Computed values

| Compound | Symmetry | System | Theory | Remark | Result | experimental value |
|---|---|---|---|---|---|---|
| double perovskite LiLa2SbO6 | - | - | DFT-r2SCAN | - | average volume per atom 12.9 Å³ per atom | volume 12.81 Å³/atom (diffraction) |
| Cs3Bi7Se12 | No. 8 | - | r²SCAN+rVV10 | - | average volume per atom 33.1 Å³ per atom | volume 33.29 Å³/atom (293 K, diffraction) |
| (10-11) Mg3Pt4Ga surface | No. 146 | - | the study of adsorption in HSE06 (starting from r²SCAN's structures) | - | E_ads of CO (HSE06) -1.641 eV | - |
| DyMgPd | No. 189 | - | DFT-r2SCAN | - | formation energy -0.70 eV per atom | - |
| Ti2VC3 | No. 71 | - | DFT-r2SCAN | - | modulus of rigidity (G) 210 GPa; Young's modulus 505 GPa | - |
| (210) V6MnSi surface | No. 200 | - | DFT-r2SCAN | - | r2SCAN E_ads(H2O, molecular) -1.07 eV | - |
| BaMg2Au3 | No. 63 | - | DFT-r2SCAN | - | average volume per atom 24.0 Å³ per atom | - |
| BaSi2 | No. 191 | - | DFT-r2SCAN | - | calculated energy band gap 0.00 eV | BaSi2 (phase not stated): band gap 1.3 eV (indirect, approximate) |
| RbAuSe | No. 63 | - | r²SCAN+rVV10 | - | average volume per atom 31.3 Å³ per atom | volume 31.76 Å³/atom (diffraction) |
| AgMg2GaTe4 | No. 121 | - | HSEsol | - | magnetization M 0.00 Bohr magnetons per atom | - |
| B3 BeTe | - | - | HSE06 with spin-orbit coupling where it matters, averaged at 300 K, over all directions | - | HSE06 mean hole effective mass m_h* 0.39 m0 | - |
| GdHg2 | No. 191 | - | DFT-r2SCAN | - | mean E_vac for a set of vacancies 1.08 eV | - |
| Ti2CuN | No. 63 | - | DFT-r2SCAN | - | average volume per atom 12.0 Å³ per atom | - |
| (010) BiMg2O4 surface | No. 17 | - | DFT-r2SCAN | may be polar | γ_surf 0.84 J/m^2 | - |
| CaSn4Te5 | I4/mmm | (110) surface, against: InP | band alignment (HSE06, as a correction to r²SCAN+rVV10) | about 0.8 eV more on a face of like energy | valence-band discontinuity ΔE_v seen by holes from InP (HSE06 hybrid functional) -1.52 eV; minimum band offset relative to InP (HSE06) -1.52 eV | - |
| Pb7BiZr8O24 | No. 1 | - | B3LYP | - | calculated energy band gap 1.42 eV | - |
| AlSiTe | No. 166 | neutral tellurium vacancy defect (Vac_Te) | DFT-r2SCAN | - | net moment change per monovacancy (ΔM_vac) 0.00 μ_B | - |
| Na3AgSe2 | No. 72 | - | DFT-r2SCAN | - | formation energy -1.00 eV per atom | - |
| Na2SrMnV2O8 | No. 14 | - | r²SCAN+U | the magnetic order is undecided | magnetization M 0.36 Bohr magnetons per atom | - |
| Cu2BeSiTe4 | No. 121 | - | DFT-HSE06 | - | calculated energy band gap 0.87 eV | - |
| Ba5Ir2 | No. 15 | - | r²SCAN, for its lowest face | - | surface energy 0.28 J/m^2; work function 2.43 eV | - |
| Hf4Mn2In5 | No. 55 | - | DFT-r2SCAN | - | average volume per atom 20.4 Å³ per atom | - |
| ordered BeTe0.75Se0.25 | No. 115 | lead-on-selenium substitution (Pb_Se) | the study of a defect (r²SCAN, against HSE06's band edges) | - | defect formation energy (DFE) with E_F at the center of the band gap, under defect-favoring growth conditions 2.45 eV | - |
| Cu(BF4)F | No. 15 | - | DFT-r2SCAN | - | density 3.29 g/cc; decomposition energy (negative if stable) -27 meV atom⁻¹; cohesive energy 4.56 eV per atom | - |